Calculated properties

DFT-HSE06 gives Sc2InGaN4 in R3m a calculated smallest direct gap of 2.603 eV.
PET-MAD-S 1.6 (machine-learned potential) predicts that Cu2RuTa in I4/mmm, no. 139 has a volume of 13.6 Å³/atom.
DFT-r2SCAN predicts that BaRhCoP2 in I-4m2 (remark: without LO-TO splitting) has a top optical phonon of 379 cm-1.
DFT-r2SCAN predicts that Na2RbCs3Sb2 in P3m1, no. 156 has a mean electron mass of 0.18 m_e.
DFT-PBEsol predicts that ZnAuSr in Imma, no. 74 (remark: without LO-TO splitting) has a top optical phonon of 148 cm-1.
DFT-HSE06 predicts that ZrSr6O8 in Fm-3m, no. 225 (at 2 GPa) has a calculated smallest direct gap of 5.431 eV.
DFT (LDA) predicts that ZnMg7 in Fm-3m, no. 225 (remark: without LO-TO splitting) has a top optical phonon of 299 cm-1.
PET-OMat-S (machine-learned potential) gives BiYK2Te4 in P2/m, no. 10 a shear modulus (Hill average) of 15.72 GPa, a Young's modulus (Hill average) of 39.16 GPa, a Poisson's ratio (Hill average) of 0.246, a longitudinal speed of sound in a polycrystal of 3.070 km/s, a transverse speed of sound in a polycrystal of 1.782 km/s and an elastic Debye temperature of 176.4 K.
HISS gives Sr4N2BrI in R-3m, no. 166 a volume of 25.4 Å³/atom.
evGW0@r2SCAN predicts that Be2HgMgTe4 in P3m1, no. 156 (on the lattice of CdHgBe2Te4) has a calculated band gap of 1.85 eV.
r2SCAN+rVV10 gives Zn4HgSe3Te2 in R3m, no. 160 a volume of 25.8 Å³/atom.
DFT-HSE06 predicts that ZnZr4SiC2 in P-6m2, no. 187 has a density of states within about 0.2 eV of the Fermi level of 0.383 states/eV per atom.
PET-MAD-S 1.6 (machine-learned potential) gives VScN2 in R-3m, no. 166 a shear modulus (Hill average) of 162.2 GPa, a Young's modulus (Hill average) of 401.8 GPa, an elastic constant C11 of 467.1 GPa, an elastic constant C12 of 152.2 GPa, an elastic constant C13 of 153.8 GPa and an elastic constant C33 of 454.4 GPa.
WC gives Rh3Sb in P63/mmc (remark: doubtful: it includes the strain energy of another functional's geometry) an energy of formation of -0.20 eV/atom.
DFT-PBEsol predicts that Heusler Fe2MnSi (+2.4% shear strain between [110] and [001]) has a net moment of 0.75 μB/atom. As measured, unstrained Fe2MnSi (Fm-3m) has a saturation moment per atom of 0.4625 μB (2 K, spontaneous magnetization).
DFT (LDA) gives NiAs-type AlP in P63/mmc a density of states within about 0.2 eV of the Fermi level of 0.180 states/eV per atom and a mean Fermi velocity of 5.826 10⁵ m/s.
DFT-HSE06 predicts that ZnNiZr2 in P4/mmm, no. 123 has a calculated band gap of 0.00 eV.
DFT-HSE06 predicts that AuGaSe2 in P42/m (+2% biaxial strain in the (110) plane, other dimensions held) has a calculated band gap of 3.33 eV.
DFT-r2SCAN gives TaAlBa2O6 in Fm-3m, no. 225 (on the lattice of Sr2AlTaO6) a mean distance to the nearest neighbour of 2.089 Å and a mean distance from the Ba site to its 12 nearest neighbours of 2.753 Å.
DFT-HSE06 predicts that beta-HgS in F-43m, no. 216 (+0.5% uniaxial strain along [001]) has a calculated band gap of 0.40 eV. Measurements on HgS (F-43m) find an optical gap of 0.54 eV (film, absorption edge from transmission and reflection).
DFT-r2SCAN gives Ag2GeS3 in Cc, no. 9 (remark: without LO-TO splitting) a top optical phonon of 414 cm-1.
SevenNet-l3i5+D3(BJ) (machine-learned potential) predicts that Au2La2S5O in P1, no. 1 has a shear modulus (Hill average) of 15.39 GPa, a Young's modulus (Hill average) of 42.49 GPa, a highest zone-centre vibration of the computed cell of 398.9 cm⁻¹, an energy of mixing from LaAuO3 and LaAuS3 in the P21/m structure of 12.86 meV/atom, a Poisson's ratio (Hill average) of 0.380 and a longitudinal speed of sound in a polycrystal of 3.528 km/s.
DFT-HSE06 predicts that Pt2Mo in Immm, no. 71 (-1% uniaxial strain along [010]) has a lowest optical phonon at the zone centre (negative if imaginary) of 115.1 cm⁻¹.
mBEEF gives Pd5Pt in Cmmm, no. 65 a density of states within about 0.2 eV of the Fermi level of 1.844 states/eV per atom.